Calculated properties

Task: estimate the r²SCAN result for Ba2ScSbO6 in Fm-3m (remark: without LO-TO splitting).
Answer: highest phonon wavenumber at q = 0 (without LO–TO splitting) 748 cm^-1

Q: What does r²SCAN give for Lu₃ScO₆ in R3̄, #148 (remark: without LO-TO splitting)?
A: The highest phonon wavenumber at q = 0 (without LO–TO splitting) is 659 cm^-1.

Q: What does r²SCAN give for YCo2Si2 in I4/mmm (remark: without LO-TO splitting)?
A: The highest phonon wavenumber at q = 0 (without LO–TO splitting) is 410 cm^-1.

Q: What does r²SCAN give for HoPdZn in P6̄2m, #189 (remark: without LO-TO splitting)?
A: The highest phonon wavenumber at q = 0 (without LO–TO splitting) is 175 cm^-1.

Task: estimate the r2SCAN+U result for CoRuF₅ in C2/c, #15 (remark: has imaginary modes; without LO-TO splitting).
Answer: highest phonon wavenumber at q = 0 (without LO–TO splitting) 615 cm^-1

Task: estimate the r2SCAN+rVV10 result for BaSb in P6̄2m, #189 (remark: without LO-TO splitting).
Answer: highest phonon wavenumber at q = 0 (without LO–TO splitting) 168 cm^-1

Task: estimate the r2SCAN+U result for SrFeIrO6 in P312 (remark: without LO-TO splitting).
Answer: highest phonon wavenumber at q = 0 (without LO–TO splitting) 719 cm^-1

Q: What does r²SCAN give for Ba₂GeS₃F₂ in Pnma, #62 (remark: without LO-TO splitting)?
A: The highest phonon wavenumber at q = 0 (without LO–TO splitting) is 466 cm^-1.

Q: What does r²SCAN give for PbFCl-type NdSeF (remark: without LO-TO splitting)?
A: The highest phonon wavenumber at q = 0 (without LO–TO splitting) is 308 cm^-1.

Q: What does r²SCAN give for K₂S₂O₅ in P2₁/m, #11 (remark: without LO-TO splitting)?
A: The highest phonon wavenumber at q = 0 (without LO–TO splitting) is 1177 cm^-1.

Q: What does r2SCAN+U give for Mn₃O₄ in Pbcm, #57 (remark: without LO-TO splitting)?
A: The highest phonon wavenumber at q = 0 (without LO–TO splitting) is 649 cm^-1.
In experiments on Mn3O4 (tetragonal spinel, I41/amd), the highest zone-centre phonon is 660 cm⁻¹ (single crystal, 300 K, Raman scattering).

Q: What does r²SCAN give for Sr₄F₉ in I4/mmm, #139 (remark: has imaginary modes; without LO-TO splitting)?
A: The highest phonon wavenumber at q = 0 (without LO–TO splitting) is 349 cm^-1.

Q: What does r²SCAN give for Ca₂HfZrO₆ in P2₁/c, #14 (remark: without LO-TO splitting)?
A: The highest phonon wavenumber at q = 0 (without LO–TO splitting) is 782 cm^-1.

Task: estimate the r²SCAN result for Ba3TeO6 in P21/c (remark: without LO-TO splitting).
Answer: highest phonon wavenumber at q = 0 (without LO–TO splitting) 695 cm^-1

Q: What does r2SCAN+rVV10 give for BiIn₃S₆ in P2₁/m, #11 (remark: without LO-TO splitting)?
A: The highest phonon wavenumber at q = 0 (without LO–TO splitting) is 351 cm^-1.

Task: estimate the r²SCAN result for RbBa2Bi3O9 in P-3m1 (remark: has imaginary modes; without LO-TO splitting).
Answer: highest phonon wavenumber at q = 0 (without LO–TO splitting) 487 cm^-1

Task: estimate the r²SCAN result for SrGeO₃ in C2/c, #15 (remark: without LO-TO splitting).
Answer: highest phonon wavenumber at q = 0 (without LO–TO splitting) 856 cm^-1

Task: estimate the r²SCAN result for Rb₃Li₂GaMo₄O₁₆ in I4̄2d, #122 (remark: without LO-TO splitting).
Answer: highest phonon wavenumber at q = 0 (without LO–TO splitting) 961 cm^-1

Task: estimate the r²SCAN result for CuZn₃O(PO₄)₂ in C2/m, #12 (remark: without LO-TO splitting).
Answer: highest phonon wavenumber at q = 0 (without LO–TO splitting) 1174 cm^-1

Task: estimate the r2SCAN+rVV10 result for BiIn2Se4I in Pnma (remark: without LO-TO splitting).
Answer: highest phonon wavenumber at q = 0 (without LO–TO splitting) 222 cm^-1

Task: estimate the r²SCAN result for AgAuF₇ in Pnma, #62 (remark: has imaginary modes; without LO-TO splitting).
Answer: highest phonon wavenumber at q = 0 (without LO–TO splitting) 655 cm^-1

Q: What does r2SCAN+rVV10 give for CsSCN in Pnma (remark: without LO-TO splitting)?
A: The highest phonon wavenumber at q = 0 (without LO–TO splitting) is 2094 cm^-1.

Q: What does r²SCAN give for MgMn₅Se₆ in C2/m, #12 (remark: without LO-TO splitting)?
A: The highest phonon wavenumber at q = 0 (without LO–TO splitting) is 239 cm^-1.

Q: What does r2SCAN+rVV10 give for HgCdTe₂ in Cm, #8 (remark: without LO-TO splitting)?
A: The highest phonon wavenumber at q = 0 (without LO–TO splitting) is 151 cm^-1.